Calculated properties

## SrPdIn [P6̄m2]
BLYP results
volume: 29.7 Å3/atom

## Sc₃Rh₂In₃ [P6̄2m]
TM results
volume: 19.4 Å3/atom

## BaCaZn [I4mm]
PET-OMAD-S (machine-learned potential) results
volume: 34.3 Å3/atom

## ordered La₃N₂Te₀.₅S₀.₅ [C2/m]
r2SCAN meta-GGA results
volume: 21.9 Å3/atom

## Nb₂W₃Cr₄ [P3̄m1]
HSE12s results
volume: 14.2 Å3/atom

## Sr₂IrH₅ [I4mm], under uniaxial strain of +1.2% in the [001] direction
PET-OMAD-S (machine-learned potential) results
volume: 13.5 Å3/atom

## Zr₂Se [P6₃/mmc], ε_biax = +1% in the (112̄0) plane
HSE06 hybrid DFT results
volume: 21.8 Å3/atom
lab value: unstrained Zr2Se (Pnnm): volume = 19.98 Å³/atom (diffraction)

## Rb₂BiSbO₄ [C2], under uniaxial strain of +3% in the [100] direction
CHGNet 0.3.0+D3(BJ) (machine-learned potential) results
volume: 20.8 Å3/atom

## ordered In₀.₈Ga₀.₂As₀.₂Sb₀.₈ [Imm2]
BEEF-vdW results
volume: 34.6 Å3/atom

## chalcopyrite MgSiN2 [I-42d], +3% uniaxial strain along [110]
DFT (PBEsol) results
volume: 10.7 Å3/atom

## Li2TlAsO4 [I-42m]
DFT (PBEsol) results
volume: 13.2 Å3/atom

## AuAsO₄ [C2/c]
PET-OMAD-S (machine-learned potential) results
remark: doubtful: it relaxed to a cell whose proportions differ from the given one's by over 8%
volume: 16.0 Å3/atom